{"formula": "FrLi2AgS2", "sg": "C2/m, no. 12", "xc": "PET-MAD-S 1.6 (machine-learned potential)", "elastic-constant Debye temperature TD [K]": 120.8}
{"formula": "ZrTiSi4", "sg": "Pmma, no. 51", "xc": "hybrid DFT (HSE06)", "DOS within ~0.4 eV of EF [states/eV per atom]": 0.229}
{"formula": "Mg2Co3CuO6", "sg": "Pm, no. 6", "xc": "DFT (PBEsol)", "remark": "not the ground state", "formation energy per atom [eV/atom]": -1.27}
{"formula": "Sn6Te4S5", "sg": "P1, no. 1", "xc": "r²SCAN+rVV10", "mass per unit volume [g/cc]": 5.600, "mean nearest-neighbour distance [Å]": 2.698, "unit-cell edge length a [Å]": 6.944, "unit-cell parameter b [Å]": 6.997, "unit cell dimension c [Å]": 9.915, "average distance between Te and its 3 nearest neighbours [Å]": 2.960}
{"formula": "In2Al8N8SbAs", "sg": "P-4, no. 81", "xc": "DD-RSH-CAM", "calculated energy band gap [eV]": 2.11}
{"formula": "La4PdPSe2", "sg": "P2/m, no. 10", "xc": "DFT (r2SCAN)", "V/N [Å³ per atom]": 28.4}
{"formula": "PbSnS2(10-10) surface", "sg": "P-3m1, no. 164", "case": "4.7 Å film", "xc": "DFT (r2SCAN)", "mean nearest-neighbour distance [Å]": 2.617, "z_max − z_min of the slab's atomic positions [Å]": 3.503, "closest atom–atom distance [Å]": 2.559}
{"formula": "SrSb2", "sg": "P21/m, no. 11", "xc": "r²SCAN-L", "remark": "doubtful: it includes the strain energy of another functional's geometry", "formation energy per atom [eV/atom]": -0.75}
{"formula": "Pd3Te4", "sg": "C2/m, no. 12", "case": "neutral palladium vacancy (7-fold site), 28-atom cell, Pd-rich", "xc": "DFT (PBEsol)", "E_form [eV]": 1.01}
{"formula": "CaTaGe(101) surface", "sg": "P4/nmm, no. 129", "case": "3.6 Å film", "xc": "hybrid DFT (HSE06)", "calculated energy band gap [eV]": 0.00}
{"formula": "NbCo3(0001) surface", "sg": "R-3m, no. 166", "case": "8.2 Å film", "xc": "DFT (r2SCAN)", "magnetization M [μB/atom]": 0.64}
{"formula": "calcium magnesium nitride (CaMg2N2)", "sg": "P-3m1, no. 164", "case": "substitutional silicon on the nitrogen site, 1 in 12", "experiment": "undoped CaMg2N2 (trigonal P-3m1): band gap 3.2 eV (powder, 300 K, diffuse reflectance)", "xc": "hybrid DFT (HSE06)", "calculated largest gap near EF [eV]": 1.317, "calculated energy gap between occupied and unoccupied states [eV]": 0.000, "total spin moment ms of the cell [μB]": 1, "maximum spin magnetic moment on a single atom [μB]": 0.214}
{"formula": "K3BAs2", "sg": "C2/c, no. 15", "case": "substitutional tellurium on the arsenic site, 1 in 8", "xc": "DFT (PBEsol)", "total spin moment ms of the cell [μB]": 1, "maximum spin magnetic moment on a single atom [μB]": 0.208}
{"formula": "Pb2Sb2O4ICl", "sg": "Amm2, no. 38", "xc": "DFT (PBEsol)", "B0 [GPa]": 45}
{"formula": "La2PtCuGe4", "sg": "Amm2", "xc": "DFT (PBEsol)", "B0 [GPa]": 100}
{"formula": "La3MoW2N6", "sg": "C2/m, no. 12", "xc": "PET-OMAD-S (machine-learned potential)", "highest phonon frequency at q = 0 for the cell used in the calculation [cm-1]": 751.9}
{"formula": "BaCrNiAs2", "sg": "I-4m2, no. 119", "case": "neutral barium vacancy, 25-atom cell", "xc": "WC", "DOS within ~0.4 eV of EF [states/eV per atom]": 0.452, "DOS spin polarization near EF [%]": 42.00, "total spin moment ms of the cell [μB]": 8.009, "maximum spin magnetic moment on a single atom [μB]": 2.092}
{"formula": "TaWMo4P6", "sg": "P1, no. 1", "case": "neutral molybdenum vacancy (site 4 of 4), 36-atom cell, from the pure elements", "xc": "r²SCAN+D3(BJ)", "E_form [eV]": 2.33}
{"formula": "Ti3Pd4In2(10-10) surface", "sg": "P-3m1, no. 164", "case": "7.7 Å film", "xc": "DFT (PBEsol)", "E_vac − EF [eV]": 4.25}
{"formula": "SnGe4S2Se3", "sg": "R3m, no. 160", "xc": "DFT-LDA", "remark": "doubtful: it includes the strain energy of another functional's geometry", "formation energy per atom [eV/atom]": -0.32}
{"formula": "ilmenite-type lithium niobate", "case": "substitutional vanadium on the niobium site, 1 in 8", "xc": "DFT (PBEsol)", "energy of substitution [eV]": 1.21}
{"formula": "Au6Cu2Ga", "sg": "C2/m, no. 12", "case": "neutral gold antisite on the gallium site, 36-atom cell, from the pure elements", "xc": "DFT (PBEsol)", "E_form [eV]": 0.49}
{"formula": "FeCu2Al4(0001) surface", "sg": "R-3m, no. 166", "case": "13.2 Å film", "xc": "WC", "E_vac − EF [eV]": 4.30}
{"formula": "M-yttrium tantalate", "sg": "C2/c, no. 15", "case": "substitutional barium on the tantalum site, 1 in 4", "experiment": "undoped YTaO4 (C2/c): band gap 5.0 eV (transmittance)", "xc": "hybrid DFT (HSE06)", "calculated largest gap near EF [eV]": 2.662, "calculated energy gap between occupied and unoccupied states [eV]": 0.192, "total spin moment ms of the cell [μB]": 3, "maximum spin magnetic moment on a single atom [μB]": 0.583}
{"formula": "In3Te4", "sg": "R-3m", "case": "I substituting for Te (3-fold site), 1 in 16", "xc": "mBEEF", "DOS within ~0.4 eV of EF [states/eV per atom]": 0.231}
{"formula": "HfRh6Si4", "sg": "P-6m2, no. 187", "case": "substitutional iridium on the rhodium site (5-fold site), 1 in 18", "xc": "DFT (r2SCAN)", "DOS within ~0.4 eV of EF [states/eV per atom]": 0.382}
{"formula": "Mn2Fe2PdNi3(110) surface", "sg": "P4/mmm, no. 123", "case": "7.5 Å film", "xc": "DFT (r2SCAN)", "surface energy [J/m^2]": 1.97}
{"formula": "YIrGa", "sg": "Pnma, no. 62", "xc": "DFT (r2SCAN)", "unit-cell edge length a [Å]": 6.856, "unit-cell parameter b [Å]": 4.308, "unit cell dimension c [Å]": 7.703, "mass per unit volume [g/cc]": 10.24, "mean nearest-neighbour distance [Å]": 2.687, "closest atom–atom distance [Å]": 2.593}
{"formula": "CoNiInSb", "sg": "P21, no. 4", "xc": "MACE-MPA-0 (machine-learned potential)", "formation energy per atom [eV/atom]": 0.05}
{"formula": "La2Ni2Ag(101) surface", "sg": "P4/mbm, no. 127", "case": "8.5 Å film", "xc": "DFT (r2SCAN)", "remark": "doubtful", "DOS within ~0.2 eV of EF [states/eV per atom]": 0.868}
{"formula": "orthorhombic MgSiN2", "sg": "Pna21", "case": "Mo substituting for Si, 1 in 8", "xc": "DFT (r2SCAN)", "total spin moment ms of the cell [μB]": 2, "maximum spin magnetic moment on a single atom [μB]": 1.539}
{"formula": "HfZr3Al2C2", "sg": "P3m1, no. 156", "case": "neutral interstitial carbon, 32-atom cell, from the pure elements", "xc": "DFT (r2SCAN)", "E_form [eV]": 0.94}